Computed values

K4AgAuSb2 (space group C2/m) was studied in HSE06@PBE, where its calculated electronic band gap equals 1.57 eV.
Within HSEsol, a (101) slab of PaBr₄ (space group No. 141) (5.9 Å thick) is found to have a calculated electronic band gap of 2.65 eV.
Within HSE06@PBE, an atomically thin sheet of BiSbTe₃ (space group No. 160) (layer count 3) is found to have a calculated electronic band gap of 0.56 eV.
A (001) slab of HfSnO₄ (space group No. 13) (5.3 Å thick) was studied in HSE06@PBE, where its calculated electronic band gap equals 3.72 eV.
InAl₃As₃Sb (space group No. 8) was studied in GGA-PBEsol, where its calculated electronic band gap equals 0.61 eV.
A sheet of MoSeTe (space group P-3m1) (1 layer) was studied in GGA-PBEsol, where its calculated electronic band gap equals 1.34 eV.
Within HSE06+D3(BJ), the (11-20) surface of Al2NP (space group P3m1) (5.2 Å film) is found to have a calculated electronic band gap of 2.31 eV.
SnGeSi₆O₁₆ (space group No. 12) was studied in mBJ, where its calculated electronic band gap equals 5.26 eV.
The (100) surface of Sr2TiNbO6 (space group I4/m) (8.5 Å film) was studied in GGA-PBE, where its calculated electronic band gap equals 0.00 eV.
A (110) slab of rock salt NaCl (18.1 Å thick) was studied in GGA-PBE, where its calculated electronic band gap equals 4.34 eV. Measurements on bulk NaCl (Fm-3m) find a band gap of 9.0 eV (approximate, optical absorption).
A (111) slab of antifluorite Mg₂Sn (3.9 Å thick) was studied in GGA-PBEsol, where its calculated electronic band gap equals 0.38 eV. Measurements on bulk Mg2Sn (antifluorite, Fm-3m) find a band gap of 0.33 eV (0 K).
A (0001) slab of GaInO₃ (space group No. 148) (9.4 Å thick) was studied in PBE0@PBE, where its calculated electronic band gap equals 4.21 eV. Experiment gives bulk GaInO3 (β-Ga2O3 type, C2/m) a band gap of 3.3 eV (approximate).
Within LDA, AuCu₂AsSe₄ (space group No. 111) is found to have a calculated electronic band gap of 0.00 eV.
Within r2SCAN+rVV10, a (101̄1) slab of Ni₃S₂ (~12 Å thick, outermost Ni replaced by Al) is found to have a calculated electronic band gap of 0.00 eV.
A (001) slab of Ta (space group No. 229) (11.5 Å thick) was studied in AM05, where its calculated electronic band gap equals 0.00 eV. Experiment gives bulk Ta (Im-3m) a band gap of 0 eV (a metal, no gap).
A (112̄0) slab of ordered Mg₀.₂₅Zn₀.₇₅S (space group No. 156) (5.7 Å thick) was studied in HSE06@PBE, where its calculated electronic band gap equals 4.05 eV. Experimentally, Mg0.25Zn0.75S (alloy, P63mc) has a band gap of 3.95 eV (film, 300 K, optical transmission).
scheelite-type SrMoO₄ (space group No. 88) was studied in PBE0@PBE, where its calculated electronic band gap equals 6.27 eV.
A (101) slab of CuAu-type MgIn (13.1 Å thick) was studied in GGA-PBE, where its calculated electronic band gap equals 0.00 eV.
Mg₂Ag (space group No. 139) was studied in r2SCAN+D3(BJ), where its calculated electronic band gap equals 0.00 eV.
An atomically thin sheet of TiMoTe₄ was studied in revPBE, where its calculated electronic band gap equals 0.00 eV.
The (10-10) surface of wurtzite CdSe (space group P63mc) (7.5 Å film) was studied in HSE, where its calculated electronic band gap equals 2.23 eV. Experimentally, bulk CdSe (P63mc) has a band gap of 1.7 eV (300 K).
Within HSE, HfSnTe₄ (space group No. 10) is found to have a calculated electronic band gap of 0.00 eV.
NaGeN (space group No. 186) was studied in PBE+D3, where its calculated electronic band gap equals 1.46 eV.
Within GGA-PBE, In₃Ga₂N₂As₃ (space group No. 8) is found to have a calculated electronic band gap of 0.00 eV.
A (110) slab of HP3-SiS₂ (8.0 Å thick) was studied in HSE06@PBE, where its calculated electronic band gap equals 3.47 eV.
Within HSE, ZrSnC₂ (space group No. 115) is found to have a calculated electronic band gap of 1.21 eV.
Within r2SCAN+rVV10, NbSn₃S₈ (space group No. 164) is found to have a calculated electronic band gap of 0.00 eV.
Within rev-vdW-DF2, an atomically thin sheet of ordered PtS₀.₅Se₁.₅ (space group No. 10) (1 ML) is found to have a calculated electronic band gap of 0.32 eV.
An atomically thin sheet of ordered GaTe₀.₅Se₀.₅ (space group No. 186) (layer count 2) was studied in HSE06@PBE, where its calculated electronic band gap equals 1.59 eV. As measured, GaTe0.5Se0.5 (alloy, monoclinic, C2/m) has a band gap of 1.8 eV (nanostructure, photoluminescence).
A (0001) slab of hexagonal Ti₃Sn (9.4 Å thick) was studied in GGA-PBEsol, where its calculated electronic band gap equals 0.00 eV.
Within HSEsol, Cd₆SeS₂Te₃ (space group No. 157) is found to have a calculated electronic band gap of 0.88 eV.
A (112̄0) slab of ordered AlAs₀.₅Sb₀.₅ (space group No. 156) (12.5 Å thick) was studied in HSE, where its calculated electronic band gap equals 1.63 eV.